Simulation summary

According to DFT (r2SCAN), orthorhombic V2CeO5 (Cmcm, no. 63) has a cell volume per atom of 11.2 Å^3/atom.

At the DFT (r2SCAN) level, tetragonal Sn3Ca5H (I4/mcm, no. 140) shows a cell volume per atom of 27.7 Å^3/atom.

According to r²SCAN+rVV10, gamma-caesium lead triiodide has a cell volume per atom of 46.7 Å^3/atom. As measured, CsPbI3 (Pnma) has a volume of 44.39 Å³/atom (293 K, diffraction).

At the r²SCAN+rVV10 level, monoclinic SnSiTe3 (C2/m, no. 12) shows a cell volume per atom of 32.7 Å^3/atom.

According to DFT (r2SCAN), monoclinic WMg6N8Se (Pm, no. 6) has a cell volume per atom of 12.5 Å^3/atom.

At the r²SCAN+rVV10 level, tetragonal SnInCuSe4 (I-4, no. 82) shows a cell volume per atom of 26.3 Å^3/atom.

At the hybrid DFT (HSE06) level, rhombohedral lanthanum gallium oxide shows a cell volume per atom of 11.8 Å^3/atom. In experiments on it, the volume is 11.91 Å³/atom (diffraction).

At the DFT (r2SCAN) level, orthorhombic HgMg2Se3 (Cmc21, no. 36) shows a cell volume per atom of 27.3 Å^3/atom.

According to DFT (r2SCAN), monoclinic ZnAg2GeS4 (Pc, no. 7) has a cell volume per atom of 21.6 Å^3/atom.

At the DFT (r2SCAN) level, Tb2(CN2)NBr (Cmmm) shows a cell volume per atom of 16.2 Å^3/atom.

According to DFT (r2SCAN), hexagonal GaCaGe (P63/mmc, no. 194) has a cell volume per atom of 22.1 Å^3/atom. As measured, GaCaGe (P63/mmc) has a volume of 22.31 Å³/atom (diffraction).

At the DFT (r2SCAN) level, ZrHg (P4/mmm) shows a cell volume per atom of 21.4 Å^3/atom. Measurements on it find a volume of 20.65 Å³/atom (diffraction).

According to r²SCAN+rVV10, tetragonal SnCdNa2S4 (I-4, no. 82) has a cell volume per atom of 25.9 Å^3/atom.

According to r²SCAN+rVV10, tetragonal In3MgSc4 (I4/mmm, no. 139) (spin-unpolarized) has a cell volume per atom of 22.1 Å^3/atom.

According to hybrid DFT (HSE06), Y4CuTe3 (R-3m) has a cell volume per atom of 27.7 Å^3/atom.

At the r²SCAN+U level, Ti2VO4 (Fdd2) shows a cell volume per atom of 10.6 Å^3/atom.

According to DFT-PBEsol, tetragonal Y4SbSe3 (I4/mmm, no. 139) has a cell volume per atom of 24.5 Å^3/atom.

According to r²SCAN+rVV10, tetragonal In4As3Te (I-42m, no. 121) has a cell volume per atom of 31.0 Å^3/atom.

At the r²SCAN+rVV10 level, tetragonal SnDy5Se4 (I4/m, no. 87) shows a cell volume per atom of 24.6 Å^3/atom.

According to rev-vdW-DF2, InSbSe (Pnma) has a cell volume per atom of 30.3 Å^3/atom.

At the hybrid DFT (HSE06) level, Nd2Te4O11 (C2/c) shows a cell volume per atom of 15.7 Å^3/atom. As measured, it has a volume of 15.18 Å³/atom (diffraction).

According to r²SCAN+rVV10, orthorhombic SnSr2 (Pnma, no. 62) has a cell volume per atom of 37.6 Å^3/atom. As measured, SnSr2 (Pnma) has a volume of 37.95 Å³/atom (diffraction).

According to r²SCAN+rVV10, tetragonal AgYTe2 (P-421m, no. 113) has a cell volume per atom of 29.3 Å^3/atom.

According to hybrid DFT (HSE06), BeGeP2 (I-42d) has a cell volume per atom of 17.4 Å^3/atom.